formula & symmetry & system & experimental value & theory & mean atomic volume [Å³/atom] \\
\hline
WMoS3Se & R3m & +1.5% biaxial strain in the (0001) plane & - & rev-vdW-DF2 & 19 \\
GaB2N2Sb & Cm & - & - & PET-OMAD-S (machine-learned potential) & 15 \\
ordered Na0.5Li0.5S & P63/mmc & - & - & SevenNet-l3i5 (machine-learned potential) & 20 \\
TaNb3N4 & P-6m2 & +0.8% uniaxial strain along [11-20] & - & PET-MAD-S 1.6 (machine-learned potential) & 11 \\
GeC & Cm & +1.2% uniaxial strain along [010] & - & GFN1-xTB (tight binding) & 13 \\
α-CsPbI3 & Pm-3m & - & CsPbI3 (Pnma): volume = 44.39 Å³/atom (293 K, diffraction) & vdW-DF & 54 \\
Al5P2As2Sb & I-4m2 & - & - & MACE-MPA-0 (machine-learned potential) & 23 \\
MoWHf2N4 & C2/m & P = 4.5 GPa & - & PBE & 11 \\